Simulation summary

## RbAu (rubidium auride) (space group No. 221), ε_biax = +2.25% in the (001) plane
RPBE results
volume: 44.2 Å³ per atom
lab value: unstrained RbAu (Pm-3m): volume 34.41 Å³/atom (293 K, diffraction)

## VW₃S₅Se₃ (space group No. 156)
rev-vdW-DF2 results
volume: 18.7 Å³ per atom

## PbSnGeSi (space group No. 25), ε_biax = -1.5% in the (001) plane
PET-OMAD-S (machine-learned potential) results
volume: 28.7 Å³ per atom

## Al₃Ga₂P₅ (space group No. 5)
r2SCAN results
volume: 20.4 Å³ per atom

## SnWNi₂ (space group No. 225)
PBEsol results
volume: 13.9 Å³ per atom

## CoCu2 (space group P-3m1)
PET-OMat-S (machine-learned potential) results
lowest optical phonon at the zone centre (negative if imaginary): 101.5 cm⁻¹

## HgZnSe2 (space group P3m1)
PBE+D3 results
remark: doubtful: it includes the strain energy of another functional's geometry
formation energy: -0.41 eV per atom

## PdCo₂IrSi₈ (space group No. 123)
PBE results
volume: 14.3 Å³ per atom

## TiVCrN3 (space group P3m1)
PBE results
density: 5.891 g/cm³
mean distance to the nearest neighbour: 2.068 Å
lattice constant a: 2.969 Å
lattice constant c: 7.122 Å
mean distance from the Cr site to its 6 nearest neighbours: 2.067 Å

## Nb₂TaC₃ (space group No. 139)
PBEsol results
density of states within about 0.2 eV of the Fermi level: 0.300 states/eV per atom

## IrCo₂Si₆ (space group No. 139)
SevenNet-0 (machine-learned potential) results
remark: without LO-TO splitting
highest zone-center phonon frequency: 378 cm⁻¹

## GeSi₃O₈ (space group No. 150), ε_biax = +2% in the (0001) plane
HSE06@PBE results
calculated band gap: 6.37 eV

## ferroelectric LiTaO3 (space group R3c)
PBE results
remark: doubtful
mean electron effective mass: 1.01 electron masses

## Al₂Ga₃InP₆ (space group No. 6), uniaxial [010] strain of +1.5%
HSE06@PBE results
calculated smallest direct gap: 2.225 eV

## lanarkite (Pb₂SO₅), ε_biax = -1% in the (001) plane
PBE results
volume: 16.3 Å³ per atom
lab value: unstrained Pb2SO5 (C2/m): volume 15.39 Å³/atom (diffraction)

## rock-salt TiN (space group Fm-3m), -0.75% biaxial strain in the (001) plane
PET-OMat-S (machine-learned potential) results
remark: without LO-TO splitting
highest zone-center phonon frequency: 508 cm⁻¹

## L12 Ga₃Sc
optB86b-vdW results
longitudinal speed of sound in a polycrystal: 4.573 km/s
transverse speed of sound in a polycrystal: 2.517 km/s
elastic Debye temperature: 324.7 K

## GaB3P4 (space group P-43m)
AM05 results
formation energy: -0.24 eV per atom

## SnTi₃S₈ (space group No. 115)
HSE06 results
calculated smallest direct gap: 0.339 eV

## Ag2CaH2Cl2 (space group P4/mmm)
PBE+D4 results
remark: without LO-TO splitting
highest zone-center phonon frequency: 1658 cm⁻¹

## Ga₃InSb₄ (space group No. 38)
PBEsol results
remark: doubtful
density: 5.593 g/cm³

## WMo2S6, sheet, +2.4% biaxial strain in its plane
HSE06@PBE results
calculated band gap: 1.94 eV

## Mo (space group Im-3m), at 2 GPa
PET-OMat-S (machine-learned potential) results
volume: 15.7 Å³ per atom
lab value: Mo (Im-3m) at ambient pressure: volume 15.58 Å³/atom (diffraction)

## NbTi₂CAs₂ (space group No. 156)
SevenNet-l3i5 (machine-learned potential) results
formation energy: -0.78 eV per atom